formula	space group	case	theory	remark	result	lab value
trigonal CsGa3Th3Te3	No. 162	(0001) face, alternative termination	r²SCAN	-	surface energy 0.44 J m⁻²	-
monoclinic MgZn2BeTe4	No. 7	-	HSE	-	calculated minimum vertical gap between the valence and conduction bands 2.79 eV; bandgap calculated with spin–orbit coupling (SOC) 2.51 eV	-
CuGeO3	C2/m	-	r²SCAN+U+rVV10	-	volume per atom 12.3 Å^3/atom	CuGeO3 (Pmma): volume = 11.98 Å³/atom (diffraction)
rhombohedral CsCdAl3Sn2Ge6Te4	No. 166	-	HSE	-	calculated energy band gap 0.94 eV	-
KTl3UO5	Cm	-	r²SCAN	-	volume per atom 19.7 Å^3/atom	-
tetragonal Tl2Cd5Te8	No. 119	-	r²SCAN+rVV10	-	E_f -0.37 eV atom⁻¹	-
CuAu3Al2	Pmc21	-	r²SCAN	-	bulk modulus B 141 GPa	-
orthorhombic ScZrGe2	No. 63	-	r²SCAN	-	volume per atom 19.8 Å^3/atom	-
Pd3Pb3Bi4	I422	-	r²SCAN+rVV10	-	E_f -0.17 eV atom⁻¹	-
Y5ZnSn3	P63/mcm	-	r²SCAN	-	modulus of rigidity 42 GPa; tensile modulus 104 GPa	-
monoclinic Bi15CuTi15MoO56	No. 5	-	HSE	-	bandgap calculated with spin–orbit coupling (SOC) 1.32 eV	-
monoclinic BiInO2F2	No. 13	-	r²SCAN+rVV10	-	modulus of rigidity 43 GPa; tensile modulus 114 GPa	-
SbS2	P-3m1	-	r²SCAN+rVV10	-	volume per atom 23.5 Å^3/atom	-
Sc3RuC4	Immm	(001) surface	GGA-PBEsol	-	surface energy 1.93 J m⁻²	-
rhombohedral Ca3TbAu2As4	No. 166	(10-14) face	r²SCAN	-	surface energy 0.80 J m⁻²	-
tetragonal CsGa3F8	No. 129	-	r²SCAN+rVV10	-	volume per atom 14.8 Å^3/atom	-
trigonal LiPd2Al3	No. 164	(11-20) face	r²SCAN	-	surface energy 1.21 J m⁻²	-
orthorhombic Rb3ScAs2	No. 72	-	HSE	-	calculated minimum vertical gap between the valence and conduction bands 1.19 eV; bandgap calculated with spin–orbit coupling (SOC) 1.18 eV	-
orthorhombic InSn2Te2I	No. 63	-	r²SCAN+rVV10	-	ρ 6.14 g/cm^3; decomposition energy ΔE_d (compound minus competing phases) 43 meV/atom; E_coh per atom 3.00 eV atom⁻¹	-
La2Ir	Pnma	(001) surface	r²SCAN	perhaps lowered by a distortion	surface energy 0.59 J m⁻²	-
Ge7Se3	Amm2	-	r²SCAN+rVV10	-	total magnetic moment per atom 0.00 μB per atom	-
cubic Ni2Rh3Pt3	No. 229	-	r²SCAN	-	modulus of rigidity 111 GPa; tensile modulus 289 GPa	-
trigonal Pt8Ag	No. 162	(2-1-11) face	r²SCAN	-	electron work function 5.58 eV	-
Li3Ga2O3(BO3)	Cmc21	-	r²SCAN+rVV10	-	total magnetic moment per atom 0.00 μB per atom	-
orthorhombic AcW4Mo2N9	No. 63	-	r²SCAN	-	modulus of rigidity 107 GPa; tensile modulus 277 GPa	-
tetragonal Cs4Mg3H10	No. 139	-	r²SCAN+rVV10	-	modulus of rigidity 18 GPa; tensile modulus 45 GPa	-
Tl2Ba3O4	R-3m	-	r²SCAN	-	calculated energy band gap 2.12 eV	-
trigonal PbGaF7	No. 152	-	r²SCAN	-	calculated energy band gap 3.53 eV	-
monoclinic Cs3CuSi2Te2S4	No. 15	-	r²SCAN+rVV10	-	ρ 3.89 g/cm^3; decomposition energy ΔE_d (compound minus competing phases) 78 meV/atom; E_coh per atom 3.72 eV atom⁻¹	-
Na2Sr(O2)2	C2/m	-	HSE	-	calculated energy band gap 4.37 eV	-
orthorhombic NiB	No. 63	(010) face	r²SCAN	on (010), next to Ni	dissociative adsorption barrier of gas-phase CH4 (r2SCAN) 1.54 eV; DFT-r2SCAN reaction barrier for CH4 dissociation from the adsorbed molecular precursor 1.60 eV; r2SCAN saddle-point energy for CH4 dissociation 1.54 eV	-
TiPd7I	P-1	(001) surface	r²SCAN+rVV10	-	electron work function 5.30 eV	-